Calculated properties

| crystal | space group | system | theory | cell volume per atom [Å^3/atom] | experiment |
|---|---|---|---|---|---|
| YAuZn2Ga | I-4m2 | - | rMS-RPBEl | 18.7 | - |
| La<sub>2</sub>AgIn<sub>3</sub> | P3m1 | at 3 GPa | PET-MAD-S 1.6 (machine-learned potential) | 25.8 | - |
| Y<sub>2</sub>In<sub>2</sub>GaN<sub>5</sub> | R-3m | -0.75% biaxial strain in the (10-10) plane | r2SCANh | 12.5 | - |
| Pb<sub>3</sub>Zn<sub>3</sub>Se<sub>5</sub>Te | P3m1 | - | HSE06 | 31.4 | - |
| Hf<sub>2</sub>N (dihafnium nitride) | I4<sub>1</sub>/amd | - | TM | 15.3 | - |
| GaScIn<sub>2</sub>N<sub>4</sub> | Cm | -2% biaxial strain in the (100) plane | HSE06 | 11.1 | - |
| monoclinic Zn3SSeTe | Cm, monoclinic | - | r2SCAN+D3(BJ)-ATM | 23.1 | - |
| NiCu<sub>4</sub> | I4/m | +2.4% biaxial strain in the (001) plane | EAM (force field) | 11.9 | - |
| La<sub>2</sub>In<sub>3</sub>AgS<sub>8</sub> | Imm2 | - | LDA | 24.6 | - |
| MgCl<sub>2</sub> (magnesium chloride) | P6<sub>3</sub>mc | - | PET-OMAD-S+D3(BJ) (machine-learned potential) | 21.0 | MgCl2 (P-3m1): volume = 22.68 Å³/atom (diffraction) |
| Si (silicon) | - | - | HSE06 | 20.0 | volume = 20.02 Å³/atom (300 K, diffraction) |
| TaVMoRh | F-43m | - | SCAN | 15.0 | - |